PET-OMAD-S (machine-learned potential) predicts that ordered Hf₀.₅Zr₀.₅SiC₂ (P3m1) ((0001)-plane biaxial strain: +4.5%, cell clamped out of plane) has a strain-induced change in total energy of 57.64 meV per atom and an average of the two in-plane principal stresses (tension taken as positive) of 14.23 GPa.
DFT-LDA predicts that the Hf-Mn-Ni compound Hf₂MnNi₃ (R-3m) (noncollinear tetrahedral spin configuration) (remark: doubtful) has an energy relative to the solution from a ferromagnetic initial guess of 57.12 meV per Mn atom.
r2SCAN meta-GGA gives the magnesium scandium nitride MgSc₂N (P6₃/mmc) ((0001) in-plane biaxial strain of +3%) a V/N of 18.8 Å³ per atom.
vdW-DF2 gives the chromium vanadium sulfide CrV₂S₆ (C2/m) a calculated band-gap energy of 0.00 eV.
r2SCAN+SOC gives the iridium germanide Ir₃Ge (Pm-3m) (using the Ni₃Ge cell parameters) a density of states within about 0.2 eV of the Fermi energy of 0.725 states/eV per atom.
In experiments on unstrained Ag2ZnSiO4 (Pc), the volume is 12.98 Å³/atom (diffraction). DFT (PBEsol) predicts that Ag2ZnSiO4 (Pc) (-0.8% biaxial strain in the (001) plane) has a V/N of 12.7 Å³ per atom.
DFT-LDA gives the V-Fe-Co-Ag compound VFeCoAg (Pmmm) (remark: doubtful) a V/N of 11.9 Å³ per atom.
HSE06 hybrid DFT gives Pb4SSe3 (R-3m) a calculated lowest direct bandgap of 0.818 eV.
PET-OMat-S (machine-learned potential) predicts that Ti3MnPd4 (P4/mmm) has a ΔH_f of -0.53 eV/atom.
rev-vdW-DF2 gives α-stannous selenide (Pnma) (shear strain of +1.2% between the [100] and [010] directions) a CBM effective mass of 0.15 mₑ.
HSE03 gives La₆C₂BiSb (Fm-3m) a V/N of 28.1 Å³ per atom.
HSE06 hybrid DFT predicts that ordered K₁.₅Na₀.₅AuAs (Pm) (external pressure of 2 GPa) has a calculated lowest direct bandgap of 1.515 eV.